First-principles data

At the r2SCAN+rVV10 level, KDyTe2 [R-3m, No. 166] shows a volume of 35 A^3/atom.
At the r2SCAN+rVV10 level, MoGaGe2 [I4/mmm, No. 139] shows a volume of 16 A^3/atom.
According to hybrid DFT (HSE06), ZnBeGaPN4 [Pc] has a volume of 10 A^3/atom.
At the hybrid DFT (HSE06) level, HfSn2O6 [Pmma, No. 51] shows a volume of 12 A^3/atom.
At the DFT (r2SCAN) level, LaFe9Si4 [I4/mcm, No. 140] shows a volume of 14 A^3/atom.
At the DFT (r2SCAN) level, MgHfTi2 [P-3m1, No. 164] shows a volume of 20 A^3/atom.
Experimentally, HgO (Imm2) has a volume of 16.13 Å³/atom (diffraction). At the hybrid DFT (HSE06) level, mercury oxide (HgO) [P3_121, No. 152] shows a volume of 18 A^3/atom.
At the hybrid DFT (HSE06) level, LiBe2InTe4 [I-4, No. 82] shows a volume of 27 A^3/atom.